Simulation summary

With rev-vdW-DF2, we obtain for the (110) surface of Sc2PdAg (space group Fm-3m) (4.7 Å film) a workfunction of 3.67 eV.

With vdW-DF-C09, we obtain for Ga-site Zn (ZnGa) (site 3 of 3) in Y2Au3Ga4Al (space group C222) (1 in 12) (remark: doubtful: it includes the strain energy of another functional's geometry) a ΔE_sub of 0.28 eV.

With PET-MAD-S 1.6 (machine-learned potential), we obtain for La4PtSeTeS (space group Imma) a mean atomic volume of 29.2 Å³ per atom.

With HSE06, we obtain for a neutral Sb monovacancy (VSb) (site 5 of 5) in In6AsSb5 (space group C2) (36-atom cell, from the pure elements) (remark: doubtful: it includes the strain energy of another functional's geometry) a formation enthalpy of 2.95 eV.

Calculations on a neutral Si vacancy (site 1 of 2) in SrCaIr2Si2 (space group P4mm) (24-atom cell) with HSE06 yield a density of states within about 0.4 eV of the Fermi energy of 0.391 states/eV per atom.

With HSE06, we obtain for Th3Sb4 (space group I-43d) a theoretical largest eigenvalue gap in the neighborhood of the Fermi level of 0.237 eV and a theoretical energy of the lowest unoccupied state relative to the highest occupied state of 0.237 eV.

With PBEsol, we obtain for a NaAuSe2(010) slab (space group P2_1/c) (4.2 Å film) an ionization potential (IP) of 4.77 eV.

Calculations on Al substituting for Sn (next to 3 Se and 3 Te) in Pb5Sn2Se2Te5 (space group Cm) (1 in 6) with revTPSS (remark: doubtful: it includes the strain energy of another functional's geometry) yield a ΔE_sub of 0.56 eV.

With SevenNet-l3i5 (machine-learned potential), we obtain for the (010) surface of SrYCuS3 (space group P21/m) (5.8 Å film) a surface energy γ of 0.84 J/m^2.

With PBEsol, we obtain for Si-site Mg (MgSi) in MnP-type PtSi (1 in 16) a density of states within about 0.4 eV of the Fermi energy of 0.223 states/eV per atom.

Calculations on Hf3Co2Si2Ge (space group Cmc21) with SOGGA yield a density of states within about 0.4 eV of the Fermi energy of 0.736 states/eV per atom and a ΔE_mix vs. Cmcm Hf3Co2Si3 and Cmcm Hf3Co2Ge3 of 15.32 meV/atom.

With SevenNet-l3i5 (machine-learned potential), we obtain for a LaHfNbN3(100) slab (space group P2_1/m) (11.1 Å film) a surface energy γ of 1.64 J/m^2.

Calculations on Se-site As (AsSe) (site 2 of 2) in Ti3S4Se2 (space group P3m1) (1 in 8) with SG4 (remark: doubtful: it includes the strain energy of another functional's geometry) yield a ΔE_sub of 1.54 eV.

With r²SCAN+rVV10, we obtain for bixbyite In2O3 (space group Ia-3) a heat of formation of -1.91 eV per atom. In experiments on it, the formation enthalpy is -1.919 eV/atom (298 K, Kubaschewski thermochemical tables).

Calculations on a MgZn2O3(11-20) slab (space group P-3m1) (9.0 Å film) with HSE12 (remark: doubtful: it includes the strain energy of another functional's geometry) yield a surface energy γ of 1.88 J/m^2.

Calculations on Sb substituting for S (site 1 of 6) in WVS3Se (space group P3m1) (1 in 18) with BEEF-vdW yield a density of states within about 0.4 eV of the Fermi energy of 0.356 states/eV per atom, a spin polarization near the Fermi level of -27.43 %, a cell spin magnetic moment of 5.577 μ_B and a largest local spin magnetic moment μ_spin of 0.905 μ_B.

Calculations on a neutral O interstitial (O_i) in Ba2ScBiO6 (space group Fm-3m) (30-atom cell) with HSE06 yield a theoretical largest eigenvalue gap in the neighborhood of the Fermi level of 3.575 eV and a theoretical energy of the lowest unoccupied state relative to the highest occupied state of 3.575 eV.

With SevenNet-0+D3(BJ) (machine-learned potential), we obtain for Mg2TiO4 (space group P4122) a heat of formation of -2.99 eV per atom. Experiment gives Mg2TiO4 (Fd-3m) a formation enthalpy of -2164 kJ/mol (298 K).

Calculations on Ti3Fe5RuSiGe2 (space group Cm) with PBEsol yield a heat of formation of -0.65 eV per atom.

With HSE06, we obtain for a neutral Ba monovacancy (VBa) (next to 6 Se) in Ba3Se2Po (space group P-3m1) (24-atom cell) a theoretical largest eigenvalue gap in the neighborhood of the Fermi level of 2.396 eV and a theoretical energy of the lowest unoccupied state relative to the highest occupied state of 0.000 eV.

Calculations on S-site Se (SeS) (site 1 of 2) in TaS2H (space group R3m) (1 in 14) with PET-OMat-S (machine-learned potential) (remark: doubtful: it includes the strain energy of another functional's geometry) yield a ΔE_sub of 0.27 eV.

With HSE06, we obtain for Zr substituting for Ti in TiAl3 (space group C2/m) (1 in 9) a density of states within about 0.4 eV of the Fermi energy of 0.367 states/eV per atom.

Calculations on a neutral La monovacancy (VLa) (site 1 of 2) in LaPtAs (space group P6_3/mmc) (36-atom cell, from the pure elements) with r²SCAN+rVV10 yield a formation enthalpy of 5.19 eV.

With r2SCAN, we obtain for FeBi2O6 (space group P4_2/mnm) a density of states within about 0.4 eV of the Fermi energy of 0.339 states/eV per atom, a spin polarization near the Fermi level of 10.24 % and a largest local spin magnetic moment μ_spin of 2.438 μ_B.

Calculations on H substituting for O (3-fold site) in NaNiAsO4 (space group R-3) (1 in 24) with PBEsol yield a theoretical energy of the lowest unoccupied state relative to the highest occupied state of 0.255 eV.

Calculations on a Ru3Pt2Ag(010) slab (space group Cm) (8.1 Å film) with mBEEF (remark: doubtful: it includes the strain energy of another functional's geometry) yield a surface energy γ of 2.16 J/m^2.

With HSE06, we obtain for BaPdZnSb2 (space group P4/nmm) a density of states within about 0.2 eV of the Fermi energy of 0.271 states/eV per atom.

With HSE06+D3, we obtain for a sheet of PtOF2 (space group Pca21) (1 layer) a theoretical E_g (direct) of 2.452 eV.

Calculations on an YCo2BGe(100) slab (space group I4mm) (3.7 Å film) with HSE06 (remark: doubtful) yield a density of states within about 0.2 eV of the Fermi energy of 0.303 states/eV per atom.

Calculations on Hf4AlC2Se (space group P-6m2) with r2SCAN yield an a of 3.349 Å, a unit-cell edge length c of 13.35 Å, a mass per unit volume of 10.80 g cm⁻³, an average distance from each atom to its closest neighbor of 2.429 Å and a minimum atomic pair distance r_min of 2.274 Å.

Calculations on a neutral Mo monovacancy (v_Mo) (site 6 of 6) in HfVMo14 (space group Cmmm) (32-atom cell, from the pure elements) with r2SCAN yield a formation enthalpy of 3.26 eV.

Calculations on a TeO3(10-10) slab (space group R-3c) (7.2 Å film) with r2SCAN yield a theoretical E_g (direct) of 1.324 eV.